DFT results

## rhombohedral ReAg$_{2}$Cl$_{6}$ in R-3, ultrathin sheet, 1 monolayer
HSE06@PBE results
ionization potential: 7.29 eV

## Te5Se in C2, (100) surface, 11.8 Å film
GGA-PBEsol results
E$_{surf}$: 0.49 J/m²

## monoclinic LiAgSe in P2$_{1}$, neutral native lithium interstitial, 24-atom supercell, referenced to the pure elements
WC results
remark: doubtful: it includes the strain energy of another functional's geometry
formation enthalpy: -0.15 eV

## monoclinic LaYNb$_{2}$O$_{8}$ in C2, titanium replacing niobium (site 2 of 2), substitution level 1/4
HSE06+D3(BJ)-ATM results
remark: doubtful
total magnetization of the cell: 1 Bohr magnetons
largest atomic spin magnetic moment: 0.330 Bohr magnetons

## orthorhombic Ga$_{3}$PAs$_{2}$ in Imm2, (0 1 0) surface plane, film thickness 11.8 Å
PBE+D3 results
calculated min. direct gap: 1.191 eV

## monoclinic HfZr$_{2}$S$_{2}$Se$_{2}$Te$_{2}$ in C2, titanium replacing zirconium (site 1 of 2), substitution level 1/6
r2SCAN+D3(BJ) results
unit-cell parameter a: 6.554 Å
b lattice parameter: 11.32 Å
c-axis lattice parameter: 6.490 Å
⟨d⟩ from the doped site to its 6 NNs: 2.617 Å
relative change in mean atomic volume: -1.545 %

## monoclinic Hf$_{2}$CN in C2/m, neutral carbon monovacancy, 32-atom supercell, referenced to the pure elements
GGA-PBE results
formation enthalpy: 1.80 eV

## NiAgCu2Al2 in P4mm, (110) surface, 8.6 Å film
AM05 results
remark: doubtful
DOS within ~0.2 eV of E$_{F}$: 0.343 states/eV per atom

## rhombohedral NiAl$_{3}$ in R-3m, (11-20) surface plane, film thickness 8.6 Å
GGA-PBE results
DOS within ~0.2 eV of E$_{F}$: 0.433 states/eV per atom

## monoclinic Si$_{2}$COS in Cc, (0 1 0) surface plane, film thickness 6.2 Å
GGA-PBEsol results
E$_{surf}$: -0.18 J/m²

## AuCuSn2 in Pnnm, (010) surface, 10.9 Å film
PBE+D3 results
electron work function: 4.34 eV

## monoclinic Li$_{4}$MnFe$_{3}$As$_{4}$O$_{16}$ in Pm
GGA-PBE results
remark: not the ground state
net spin moment: 0.61 Bohr magnetons per atom

## monoclinic ZrO$_{2}$ in P2$_{1}$/c
DFT-LDA results
calculated band-gap energy: 3.46 eV
measured: band gap = 5.5 eV

## orthorhombic ordered Ge$_{0.5}$Si$_{0.5}$O$_{2}$ in C222$_{1}$
MACE-MPA-0 (machine-learned potential) results
Voigt–Reuss–Hill shear modulus: 31.10 GPa
polycrystalline Young's modulus (Hill): 57.71 GPa

## hexagonal YSc$_{3}$B$_{8}$ in P6/mmm
GGA-PBEsol results
E$_{f}$: -0.80 eV atom⁻¹

## cubic ordered InSb$_{0.75}$As$_{0.25}$ in P-43m
PET-OMAD-S (machine-learned potential) results
average volume per atom: 32.9 Å³ per atom

## PbSnO2 in Pmm2, sheet, 2 layers
r2SCAN+rVV10 results
remark: doubtful
EA: 3.26 eV

## trigonal Ga$_{3}$ScAl$_{2}$N$_{6}$ in P31m, (10-10) surface plane, film thickness 14.6 Å
GGA-PBE results
ionization potential: 5.91 eV

## WZ InP, neutral indium monovacancy, 36 atoms/cell
GGA-PBE results
average outward displacement of the defect's nearest neighbors: -0.129 Å
maximum host-atom displacement Δr$_{max}$: 0.160 Å

## rhombohedral GeBi$_{2}$Te$_{4}$ in R3m, ultrathin sheet, 1 monolayer
DFT-LDA results
remark: doubtful: it includes the strain energy of another functional's geometry
E$_{f}$: -0.07 eV atom⁻¹

## Al2Ga2As3Sb in Pmm2
PET-MAD-S 1.6 (machine-learned potential) results
Voigt–Reuss–Hill shear modulus: 36.77 GPa
polycrystalline Young's modulus (Hill): 92.24 GPa
highest Γ-point phonon frequency of the simulation cell: 360.7 cm-1
ΔH$_{mix}$ relative to Al$_{4}$As$_{3}$Sb (Pmm2) and Ga$_{4}$As$_{3}$Sb (Pmm2): 3.090 meV per atom
Poisson's ratio (Voigt–Reuss–Hill average): 0.254
Vickers hardness (empirical model): 5.552 GPa

## orthorhombic SnSSe in Imma, (1 1 0) surface plane, film thickness 10.6 Å
r²SCAN results
calculated band-gap energy: 0.85 eV
measured: SnSSe (alloy, P-3m1): band gap = 1.59 eV (nanostructure, diffuse reflectance)

## GeSi2C2Sn in P3m1
r²SCAN results
unit-cell parameter a: 3.500 Å
c-axis lattice parameter: 8.799 Å

## PtSeTe in P-3m1, (10-10) surface, 13.6 Å film
r²SCAN results
remark: doubtful: it includes the strain energy of another functional's geometry
E$_{surf}$: 0.61 J/m²

## pretulite (ScPO$_{4}$), (1 1 0) surface plane, film thickness 9.3 Å
r2SCAN+rVV10 results
calculated band-gap energy: 4.82 eV
measured: bulk ScPO4 (I41/amd): optical gap = 7.0 eV (single crystal, excitonic)

## rhombohedral In$_{2}$Ga$_{2}$AlP$_{5}$ in R3m, (11-20) surface plane, film thickness 7.9 Å
HSEsol results
calculated band-gap energy: 1.97 eV

## monoclinic YInSi$_{2}$O$_{7}$ in C2
DFT-LDA results
average volume per atom: 12.1 Å³ per atom

## monoclinic SnSi$_{3}$Ge$_{2}$C$_{2}$ in Cm
SCAN results
remark: doubtful: it includes the strain energy of another functional's geometry
ΔH$_{mix}$ relative to SnSi$_{3}$Ge$_{4}$ (Cm) and SnSi$_{3}$C$_{4}$ (Cm): 33.83 meV per atom

## trigonal TaNbN in P3m1, (11-20) surface plane, film thickness 6.2 Å
PET-OMAD-S (machine-learned potential) results
E$_{surf}$: 2.76 J/m²

## Al2NP in P3m1, (11-20) surface, 8.7 Å film
GGA-PBE results
calculated min. direct gap: 1.110 eV

## orthorhombic LiGaS$_{2}$ in Pna2$_{1}$, (0 1 0) surface plane, film thickness 7.9 Å
GGA-PBEsol results
mean distance to the closest neighbouring atom: 2.271 Å
vertical distance between the film's topmost and bottommost nuclei: 6.547 Å
minimum interatomic distance: 2.154 Å

## cubic Cs$_{2}$ZrI$_{6}$ in Fm-3m, (1 1 1) surface plane, film thickness 13.3 Å
GGA-PBEsol results
ionization potential: 5.59 eV